Q: What does r2SCAN meta-GGA give for Ti₂Si₃C₅ (No. 156) (cell parameters taken from W₂Si₃C₅)?
A: The lowest zone-center optical phonon frequency (negative if imaginary) is 52.57 cm⁻¹.

Task: estimate the r2SCAN meta-GGA result for LaAgAlIn (No. 216).
Answer: ρ_calc 6.916 g/cm^3, average nearest-neighbor distance 3.118 Å, lattice constant a 7.200 Å and ⟨dNN⟩ (Al site, 8-fold coordination) 3.118 Å

Q: What does HSE06 hybrid DFT give for RbNCO (R3m)?
A: The ρ_calc is 2.255 g/cm^3, the average nearest-neighbor distance is 1.642 Å, the lattice constant a is 4.457 Å, the c is 16.38 Å and the ⟨dNN⟩ (Rb site, 6-fold coordination) is 2.992 Å.

Task: estimate the r2SCAN meta-GGA result for Y₂Ni₂Ga (No. 71) ((001) biaxial strain, ε = +0.75%).
Answer: lowest zone-center optical phonon frequency (negative if imaginary) 125.8 cm⁻¹

Q: What does OFR2 give for ScRh₂PtB (No. 123)?
A: The enthalpy of formation is -0.79 eV/atom.

Task: estimate the PET-OMat-S (machine-learned potential) result for VB₃ (No. 12).
Answer: enthalpy of formation -0.48 eV/atom

Task: estimate the HSE06 hybrid DFT result for YNbO₄ (No. 13) (ε_[100] = +1.2%, uniaxial).
Answer: calculated bandgap 5.04 eV
Measurements on unstrained YNbO4 (monoclinic fergusonite, C2/c) find a band gap of 4.55 eV (powder, UV-vis diffuse reflectance).

Q: What does DFT-LDA give for MgSiN₂ (No. 156)?
A: The average volume per atom is 10.6 A^3/atom.

Q: What does MS1 give for Li₃Tl (No. 225) ((111) biaxial strain, ε = +1%)?
A: The D(E) averaged from about 0.2 eV below to about 0.2 eV above EF is 0.373 states/eV per atom, the Fermi-surface average of vF is 8.834 10⁵ m/s, the strain energy is 0.367 meV per atom and the ⟨σ∥⟩ (tension positive) is 0.779 GPa.

Task: estimate the DFT (PBEsol) result for TiFe4Pd (F-43m) (on the lattice of ZrFe4Pd) (remark: doubtful).
Answer: magnetic moment 1.33 μB/atom

Q: What does HSE06 hybrid DFT give for PdNiP (No. 189)?
A: The D(E) averaged from about 0.2 eV below to about 0.2 eV above EF is 0.328 states/eV per atom.

Task: estimate the DFT (PBEsol) result for CsZnAgSe₂ (No. 67).
Answer: transverse acoustic velocity vT in polycrystalline form 1.289 km/s and Debye temperature from elastic constants 141.1 K